Q: What does r²SCAN give for YMn2GaC in Cmcm?
A: The atomic volume is 15.2 Å³ per atom.

Q: What does r²SCAN give for Li₃US₄ in I4/mmm?
A: The atomic volume is 18.7 Å³ per atom.

Q: What does r²SCAN give for Co3Pd3Pt2 in Cmmm?
A: The atomic volume is 13.8 Å³ per atom.

Task: estimate the r²SCAN result for Ag₂HgGeF₈ in P2/m.
Answer: atomic volume 15.3 Å³ per atom

Q: What does r²SCAN give for Re₅Co₂P₁₂ in Pnnm?
A: The atomic volume is 14.2 Å³ per atom.

Task: estimate the r²SCAN result for Sr₂Pt₄P₃ in I4̄m2.
Answer: atomic volume 18.9 Å³ per atom

Task: estimate the r2SCAN+rVV10 result for C₄H₉Br₂NO₂ in P2₁2₁2₁.
Answer: atomic volume 11.6 Å³ per atom
In experiments on it, the volume is 11.99 Å³/atom (153 K, diffraction).

Q: What does r²SCAN give for Ca₅Pd₄ in Pnma?
A: The atomic volume is 24.2 Å³ per atom.

Task: estimate the r2SCAN+rVV10 result for RbFeTe2 in C2/c.
Answer: atomic volume 34.8 Å³ per atom

Q: What does r2SCAN+rVV10 give for AgInGeSe₄ in I4̄?
A: The atomic volume is 27.3 Å³ per atom.

Q: What does r2SCAN+rVV10 give for Cs₃Na₂NpS₆ in C2/m?
A: The atomic volume is 28.8 Å³ per atom.

Q: What does r2SCAN+rVV10 give for Na₂Tl₃GaI₆ in C2/m?
A: The atomic volume is 37.6 Å³ per atom.

Q: What does r²SCAN give for AuBiAs2 in C2/m?
A: The atomic volume is 24.1 Å³ per atom.

Q: What does r²SCAN give for Na2TeF6 in P-31m?
A: The atomic volume is 14.4 Å³ per atom.

Task: estimate the r²SCAN result for Sc3NiAg in Fmmm.
Answer: atomic volume 19.6 Å³ per atom

Q: What does r²SCAN give for Yb₃Pt₂Ga₉ in Immm?
A: The atomic volume is 17.9 Å³ per atom.